Ru2Ga3 (space group No. 139) / optB88-vdW / mean atomic volume 15 A^3/atom
Ti3Te (space group No. 221) / r²SCAN / mean atomic volume 18 A^3/atom
Cs2CaTeS (space group No. 46) / PBEsol / mean atomic volume 42 A^3/atom
Sc2RuNi (space group No. 123), at 5 GPa / SevenNet-0 (machine-learned potential) / mean atomic volume 16 A^3/atom
ordered Cd0.25Hg0.5Zn0.25Te0.5S0.5 (space group No. 8) / Stillinger-Weber (force field) / mean atomic volume 28 A^3/atom
Pd2Cd3 (space group No. 164) / MS-B86bl / mean atomic volume 20 A^3/atom
AgPbSeF (space group No. 129), -0.5% biaxial strain in the (001) plane / CHGNet 0.3.0 (machine-learned potential) / mean atomic volume 21 A^3/atom
Rh3Al5 (space group No. 42) / PBEsol / mean atomic volume 14 A^3/atom
ordered MgSe0.5Te0.5 (space group No. 166) / PET-MAD-S 1.6 (machine-learned potential) / mean atomic volume 23 A^3/atom
SrCa2NP (space group No. 123) / r²SCAN / mean atomic volume 22 A^3/atom
hexagonal-diamond Ge (space group No. 194) / GFN1-xTB (tight binding) / mean atomic volume 24 A^3/atom; vs measured: Ge (Fd-3m): volume 22.63 Å³/atom (298 K, diffraction)
AuCu2SiS4 (space group No. 121) / LDA / mean atomic volume 18 A^3/atom
Pd3PtGe4 (space group No. 6) / PET-MAD-S 1.6 (machine-learned potential) / mean atomic volume 16 A^3/atom
Cu2CdSiSe2Te2 (space group C2) / r²SCAN / mean atomic volume 25 A^3/atom
OsHBr6 (space group No. 12), at 4 GPa / rVV10 / mean atomic volume 23 A^3/atom
ordered Hf1.5Zr0.5SnC (space group No. 156) / PBEsol / mean atomic volume 17 A^3/atom
Mg2ZrS3O (space group No. 8) / LDA / mean atomic volume 20 A^3/atom
YScZr (space group No. 156) / rev-vdW-DF2 / mean atomic volume 26 A^3/atom
NaCuF6 (space group No. 166), at 1.5 GPa / AM05 / mean atomic volume 11 A^3/atom
Zr3ZnN (space group No. 221) / PBEsol / mean atomic volume 17 A^3/atom
Rh2CuGa (space group Fm-3m) / r2SCAN+rVV10 / mean atomic volume 13 A^3/atom
BaPt4Cd (space group F-43m) / PET-OMat-S (machine-learned potential) / mean atomic volume 20 A^3/atom
L12-ordered Au3Cu, -1.5% uniaxial strain along [111] / PBEsol / mean atomic volume 16 A^3/atom; vs measured: unstrained Au3Cu (Pm-3m): volume 17.07 Å³/atom (diffraction)
SrSc2ZrO6 (space group No. 164) / PBEsol / mean atomic volume 13 A^3/atom
wurtzite MgTe, at 4 GPa / PET-MAD-S 1.6+D3(BJ) (machine-learned potential) / mean atomic volume 30 A^3/atom; vs measured: MgTe (P63mc) at ambient pressure: volume 33.00 Å³/atom (diffraction)
K3H2F (space group No. 71), at 3 GPa / SevenNet-l3i5 (machine-learned potential) / mean atomic volume 19 A^3/atom
CuGa3P2Te2 (space group No. 115) / MACE-MPA-0 (machine-learned potential) / mean atomic volume 24 A^3/atom
Mg3Zn4O7 (space group No. 160), +2% biaxial strain in the (0001) plane / MACE-MPA-0 (machine-learned potential) / mean atomic volume 13 A^3/atom
CoGe2 (space group No. 58) / PBEsol / mean atomic volume 15 A^3/atom
Hf4N2AsSb (space group No. 187) / r²SCAN / mean atomic volume 16 A^3/atom
Mg2C3 (space group No. 12) / HSE06 / mean atomic volume 11 A^3/atom
ordered In0.6Ga0.4P0.4As0.6 (space group No. 160) / HSE06 / mean atomic volume 25 A^3/atom